Computed values

Task: estimate the DFT-PBE result for TiTa2NbN4 in P2/m (at 1.5 GPa).
Answer: V/N 10 A^3/atom

Q: What does MACE-MPA-0 (machine-learned potential) give for perovskite magnesium metagermanate?
A: The V/N is 10 A^3/atom.
As measured, MgGeO3 (C2/c) has a volume of 10.88 Å³/atom (293 K, diffraction).

Task: estimate the DFT-PBEsol result for SnGeTiSiO8 in I-4m2, tetragonal (at 10 GPa).
Answer: V/N 10 A^3/atom

Q: What does DFT-PBEsol give for niobia in Cmmm, orthorhombic?
A: The V/N is 14 A^3/atom.
Experiment gives Nb2O5 (C2/c) a volume of 11.91 Å³/atom (diffraction).

Q: What does r2SCAN+rVV10 give for Cs2PbMgBr6 in Pmm2, orthorhombic?
A: The V/N is 36 A^3/atom.

Q: What does PET-MAD-S 1.6 (machine-learned potential) give for WC-type niobium mononitride (+1% uniaxial strain along [0001])?
A: The V/N is 11 A^3/atom.
When unstrained NbN (P-6m2) is measured, the volume is 10.44 Å³/atom (diffraction).

Q: What does DFT-PBE give for Co2NiSi6 in Immm (at 5 GPa)?
A: The V/N is 13 A^3/atom.

Task: estimate the DFT-PBE result for ordered Mg0.5Zn0.5Te in P3m1, trigonal.
Answer: V/N 32 A^3/atom

Q: What does PET-OMAD-S (machine-learned potential) give for Si3CGe2 in P3m1, trigonal?
A: The V/N is 17 A^3/atom.

Task: estimate the PET-OMAD-S (machine-learned potential) result for HfTa2Nb2C5 in P-1, triclinic (P-1 order).
Answer: V/N 11 A^3/atom

Q: What does PET-OMat-S (machine-learned potential) give for HAuO2 in Pmn21, orthorhombic (at 10 GPa)?
A: The V/N is 10 A^3/atom.

Task: estimate the DFT-PBEsol result for NaLiAg2In4S8 in C2.
Answer: V/N 24 A^3/atom

Q: What does DFT-PBEsol give for Sc2InGaO6 in Cm, monoclinic?
A: The V/N is 12 A^3/atom.

Q: What does DFT-PBEsol give for Ti3O in P312 (+1% biaxial strain in the (0001) plane)?
A: The V/N is 13 A^3/atom.
When unstrained Ti3O (P-31c) is measured, the volume is 13.72 Å³/atom (diffraction).

Q: What does PW91 give for PbTiO2S in P4mm, tetragonal (at 10 GPa)?
A: The V/N is 15 A^3/atom.

Task: estimate the SCAN result for ScCd3C in Pm-3m, cubic.
Answer: V/N 20 A^3/atom